First-principles data

Compound & Space group & System & Method & Remark & Result & expt. \\
\hline
TaO2F & Cmcm, orthorhombic & - & r2SCAN+rVV10 & - & magnetic moment 0.0 μB/atom & - \\
LiNi5Si2 & P4/mmm & - & DFT-LDA & - & magnetic moment 0.0 μB/atom & - \\
Ir2CrTiB2 & P-62m, hexagonal & - & r2SCAN meta-GGA & - & computed band gap 0.0 eV & - \\
BiB2O4Br & P-1, triclinic & - & HSE06 hybrid DFT & - & computed least direct gap 4.49 eV & - \\
NaMn2FeO6 & Cm & - & DFT (PBE) & - & largest atomic moment 3.37 μB; magnetisation 0.32 T; lead of parallel spins over the best other order -78 meV per magnetic atom & - \\
V16Cr3O18F2 & P-1, triclinic & - & r2SCAN+U & - & volume 10 Å³/atom & - \\
ReTaY2N6 & R3, rhombohedral & - & r2SCAN meta-GGA & - & formation energy -1.2 eV/atom & - \\
Mn3MoB4 & Imm2, orthorhombic & - & r2SCAN meta-GGA & - & volume 9 Å³/atom & - \\
NiRb2F5 & P4/mmm, tetragonal & - & r2SCAN+U & - & lead of parallel spins with both orders on one structure -74.7 meV per magnetic atom; change of the lead of parallel spins for each 1% more volume 0.46 meV per magnetic atom; excess volume of parallel spins over the opposed order 0.20 %; size of the moments with parallel spins over that in the opposed order 1.05; share of the antiparallel order's lead that 1% more volume takes away 0.6 %; lead of the antiparallel order, with both orders on one structure 75 meV per magnetic atom & - \\
Pt2SnSi & Pmmn & - & r2SCAN meta-GGA & - & volume 18 Å³/atom & - \\
RhKF4 & C2/c, monoclinic & - & r2SCAN meta-GGA & - & magnetic moment 0.0 μB/atom & - \\
Li9Si2 & R-3m, rhombohedral & - & DFT (PBE) & - & formation energy -0.2 eV/atom & - \\
MnBi2Cs2S5 & Pnma, orthorhombic & - & r2SCAN+rVV10 & - & density 5.01 g/cm³; energy above competing phases 1 meV/atom; cohesive energy 3.54 eV/atom & - \\
RbCa2H5 & I4/mcm & - & r2SCAN meta-GGA & - & computed least direct gap 3.41 eV & - \\
HfGeO4 & I41/a & - & HSE06+D3 & - & computed band gap 6.3 eV & - \\
Sn2MgGd2 & P4/mbm, tetragonal & element: H & r2SCAN meta-GGA & - & mean binding energy of the H that fills it 0.35 eV & - \\
RbLiCl2 & I4/mcm & - & r2SCAN+rVV10 & - & volume 24 Å³/atom & - \\
Pd2FeNaO6 & C2/m, monoclinic & compare: mixture & RPBE & - & volume in RPBE 13.84 Å³ per atom; formation energy in RPBE -0.694 eV per atom; largest moment on an atom in RPBE 1.26 μB & - \\
FeCl2 & C2/m, monoclinic & - & r2SCAN+U+rVV10 & - & computed least direct gap 2.64 eV & - \\
Be3B2O6 & C2, monoclinic & - & r2SCAN meta-GGA & - & shear modulus 163 GPa; Young's modulus 393 GPa & - \\
Fe4SiO9PF & I-4m2, tetragonal & - & a study of an altermagnet's splitting in HSE06 (with r2SCAN+U's k-mesh correction) & from a coarse k-mesh & mean altermagnetic splitting in HSE06 0.214 eV & - \\
Hg2Al4Po3Te5 & Pm & - & r2SCAN+rVV10 & - & volume 33 Å³/atom & - \\
AgMnF5 & P-1 & - & r2SCAN+U+rVV10 & - & volume 13 Å³/atom & - \\
CrRb2F6 & P-3m1, trigonal & - & r2SCAN+U & - & density 3.98 g/cm³ & - \\
LuCs3Cl6 & P21/c, monoclinic & - & DFT (PBE) & - & magnetic moment 0.0 μB/atom & - \\
CoO2H & Cm, monoclinic & - & r2SCAN+U & - & volume 7 Å³/atom & CoO2H (P63/mmc): volume 7.77 Å³/atom (diffraction) \\
cubic perovskite MgRbF3 & Pm-3m, cubic & - & DD-r2SCANH with spin-orbit coupling & - & computed band gap 13.3 eV & - \\
InAsS4 & I-4 & - & r2SCAN meta-GGA & - & density 3.33 g/cm³; energy above competing phases 75 meV/atom; cohesive energy 3.16 eV/atom & - \\
orthorhombic MgLiN & - & - & r2SCAN+rVV10 & - & magnetic moment 0.0 μB/atom & - \\
Tc2OsCrSr4O12 & P4/m, tetragonal & transition: Curie & PBE linear response, Monte Carlo & - & Curie temperature by linear response 705 K & - \\
BiSrO2I & Cmcm, orthorhombic & - & r2SCANh & - & computed least direct gap 4.39 eV; density 6.53 g/cm³ & - \\
ZnAgTi2 & P4/mmm, tetragonal & - & optB86b-vdW & - & density 7.05 g/cm³; energy above competing phases 83 meV/atom; states at Fermi level 1.13 per eV per atom & - \\